We ran DFT-PBE on PtIr (space group Pm-3m) and found that its average volume per atom is 15 Å³ per atom.
We ran DFT (LDA) on AlScN₂ (space group R-3m) and found that its cell parameter a is 3.002 Å, its cell length c is 29.35 Å, its ρ is 4.348 g/cm^3, its mean nearest-neighbour (NN) spacing is 2.105 Å, its minimum first-shell coordination distance d_min of N is 2.060 Å and its largest N–ligand distance in the first coordination shell is 2.174 Å.
We ran MACE-MPA-0 (machine-learned potential) on Ti3C2Ge (space group P63/mmc) and found that its average volume per atom is 12 Å³ per atom.
We ran LAK on kotulskite (PdTe) (space group P63/mmc) and found that its E_f is -0.3 eV/atom. Measurements on it find a formation enthalpy of -37.7 kJ/mol (kotulskite, 298.15 K).
When PtHfS₄ (space group P2/m) is calculated with PBE+D3(BJ), the me* is 0.43 m0.
When CdTaVO6 (space group P-1) (P-1 order with 67% unlike pairs) is calculated with DFT-r2SCAN (remark: doubtful: it includes the strain energy of another functional's geometry), the E_f is -2.5 eV/atom.
When Nb6CN5 (space group P2/m) is calculated with PET-OMat-S (machine-learned potential), the bulk modulus is 280 GPa.
We ran DFT-PBE on K₅NCl₂ (space group P4/mmm) and found that its ρ is 1.793 g/cm^3, its mean nearest-neighbour (NN) spacing is 3.099 Å, its cell parameter a is 4.810 Å, its cell length c is 11.23 Å and its average distance from the Cl site to its 9 nearest neighbors is 3.567 Å.
We ran MACE-MPA-0 (machine-learned potential) on RuCr₂PdP₄ (space group P-3m1) ((0001) biaxial strain, ε = -1.2%) and found that its average volume per atom is 13 Å³ per atom.
We ran DFT-PBE on Sr2HfTiO6 (space group Amm2) (+2.4% shear strain between [001] and [100]) (remark: doubtful) and found that its direction-averaged hole mass mh (harmonic mean) is 1.348 m0.
We ran rev-vdW-DF2 on an isolated sheet of SnSrSe₂Te and found that its density of states within about 0.2 eV of the Fermi energy is 1.047 states/eV per atom.
When InVCSn (space group P3m1) (0.5 GPa) is calculated with DFT-r2SCAN, the magnetization M is 0.4 μB per atom.
We ran SevenNet-0 (machine-learned potential) on TaSiC₂ (space group P6₃mc) and found that its lowest zone-centre optic mode frequency (negative when imaginary) is 55.75 cm-1.
We ran DFT-PBEsol on Ge₉Si₇ (space group Pm) and found that its calculated VBM–CBM gap is 0.2 eV.
We ran HSEsol on ScInAl2O6 (space group R3) and found that its calculated smallest valence-to-conduction band gap at the same k-point is 5.161 eV.
We ran DFT-PBE on CPb₃ (space group Pm) and found that its density of states within about 0.4 eV of the Fermi energy is 0.376 states/eV per atom.
We ran WC on SnPb (space group Pmma) and found that its density of states within about 0.2 eV of the Fermi energy is 0.186 states/eV per atom and its mean Fermi velocity ⟨vF⟩ is 6.398 10⁵ m/s.
When w-BN (space group P63mc) (-1% uniaxial strain along [11-20]) is calculated with non-SCC DFTB (tight binding), the average volume per atom is 6 Å³ per atom. Experimentally, unstrained BN (F-43m) has a volume of 5.91 Å³/atom (diffraction).
When cuprite Cu₂O is calculated with DFT-PBEsol, the bulk modulus is 130 GPa. Experimentally, it has a bulk modulus of 114.4 GPa (cubic cuprite-type).
When VTaCN (space group Cm) is calculated with PET-MAD-S 1.6 (machine-learned potential) (remark: without LO-TO splitting), the highest optical phonon frequency at Γ is 654 cm-1.
We ran MACE-MPA-0 (machine-learned potential) on In₂Ca (space group P6₃/mmc) ((0001) biaxial strain, ε = +1.2%) and found that its elastic strain energy is 1.977 meV/atom and its avg. in-plane stress (+ = tension) is 0.939 GPa.
When HfW₅Si₉ (space group Fmm2) is calculated with PET-OMat-S (machine-learned potential), the isotropic shear modulus μ (Hill approximation) is 117.1 GPa and the E_VRH is 294.2 GPa.
When CsCl-type OsTi is calculated with DFT (LDA), the calculated VBM–CBM gap is 0.0 eV. When it is measured, the band gap is 0 eV (B2, a metal, no gap).
When Mn₂Co₃Fe₅ (space group P4/mmm) is calculated with PET-OMat-S (machine-learned potential), the lowest zone-centre optic mode frequency (negative when imaginary) is 86.64 cm-1.